Computed values

ScGe₂SbTe₅ (space group P3m1) was studied in LDA, where its calculated largest gap near E_F equals 0.430 eV and its calculated electronic gap between occupied and empty levels equals 0.430 eV. Mo₃S₄SeTe (space group Cm) was studied in GFN1-xTB (tight binding) (remark: doubtful: it relaxed to a cell whose proportions differ from the given one's by over 8%), where its calculated largest gap near E_F equals 1.118 eV and its calculated electronic gap between occupied and empty levels equals 1.118 eV. Within LDA, the point defect V_Cl× in H₁₂CrN₄Cl₂I (space group C2/m) (supercell of 40 atoms) (remark: doubtful) is found to have a calculated largest gap near E_F of 0.743 eV. Within PBE0, ordered Sc₀.₅In₀.₅N (space group R3̄m) ((0001) biaxial strain ε = +1.6% (a {111} plane of the underlying cubic structure)) is found to have a calculated largest gap near E_F of 3.931 eV and a calculated electronic gap between occupied and empty levels of 3.931 eV. Within HSEsol, a two-dimensional (2D) nanosheet of Zn₂PI is found to have a calculated largest gap near E_F of 1.980 eV and a calculated electronic gap between occupied and empty levels of 1.980 eV. Within HSE06, ordered Si₀.₅Ge₀.₅ (space group Pmma) ((010) biaxial strain ε = +3% (a {110} plane of the underlying cubic structure)) is found to have a calculated largest gap near E_F of 0.440 eV and a calculated electronic gap between occupied and empty levels of 0.440 eV. As measured, Si0.5Ge0.5 (alloy, amorphous) has an optical gap of 1.43 eV (film, hydrogenated a-Si,Ge:H, about 50 at.% Ge, magnetron sputtered, Tauc plot). The point defect Sb_Sn in rhombohedral K₂Sn₂O₃ (1/8 substitution) was studied in HSE06 (remark: doubtful), where its calculated largest gap near E_F equals 1.233 eV and its total spin moment per cell equals 1 Bohr magnetons. Within LDA, P substituting for C (site 2 of 2) in 4H-SiC (space group P63mc) (1 in 16) is found to have a calculated largest gap near E_F of 0.920 eV and a calculated electronic gap between occupied and empty levels of 0.000 eV. Measurements on undoped SiC (4H, P63mc) find a band gap of 3.26 eV (indirect). Within GGA-PBE, a neutral In-on-Ga antisite (site 2 of 6) in InGa3As2P2 (space group Pm) (32-atom cell) is found to have a calculated largest gap near E_F of 0.507 eV and a calculated electronic gap between occupied and empty levels of 0.507 eV. Within LDA, the point defect N_O (site 3 of 4) in Mg₅ZnO₆ (magnesium zinc oxide) (space group P2/m) (8.33% N substitution) is found to have a calculated largest gap near E_F of 3.072 eV and a calculated electronic gap between occupied and empty levels of 0.000 eV. Within HSE06@PBE, the point defect V_Se× (site 6 of 7) in ordered MoS₀.₂₅Se₁.₇₅ (space group P3m1) (supercell of 36 atoms) is found to have a calculated largest gap near E_F of 0.817 eV and a calculated electronic gap between occupied and empty levels of 0.817 eV. The point defect Sb_Sn in Ba₂ZrSnO₆ (barium zirconium tin oxide) (space group Fm3̄m) (1/4 substitution) was studied in r2SCAN+D3(BJ)-ATM, where its calculated largest gap near E_F equals 2.592 eV and its calculated electronic gap between occupied and empty levels equals 0.000 eV. In experiments on undoped BaZr0.5Sn0.5O3 (alloy, Pm-3m), the band gap is 4.2 eV (UV-vis diffuse reflectance at room temperature).